BaRh$_2$Sn$_2$ (I4/mmm, no. 139), spin-restricted by DFT-r2SCAN → bulk modulus 66 GPa
TlP$_6$Cl (Pc, no. 7) by r2SCAN+rVV10 → density 3.75 g/cm³, cohesive energy 3.36 eV/atom
La$_5$Rh$_3$In$_2$ (I2$_1$3, no. 199) by DFT-r2SCAN → volume 26.6 Å³ per atom
CaFe$_2$Se$_4$ (I422, no. 97), start: HSE06 by DFT (HSE06) → band gap of the HSE06 run from which G0W0 starts 1.89 eV
LuBiTa$_2$O$_8$ (C2, no. 5) by DFT-HSE06 → calculated band gap 4.54 eV
BaMg$_2$Si$_2$ (I4/mmm, no. 139) by DFT-r2SCAN → volume 23.9 Å³ per atom [measured: volume = 23.98 Å³/atom (diffraction)]
Cs$_3$OI (Pm-3m, no. 221) by DFT-r2SCAN → density 4.45 g/cm³, cohesive energy 2.61 eV/atom
CaWO$_4$ (I-42m, no. 121) by DFT-HSE06 → energy of formation -2.54 eV per atom [measured: CaWO4 (I41/a): formation enthalpy = -2.8418 eV/atom (single crystal, 298 K)]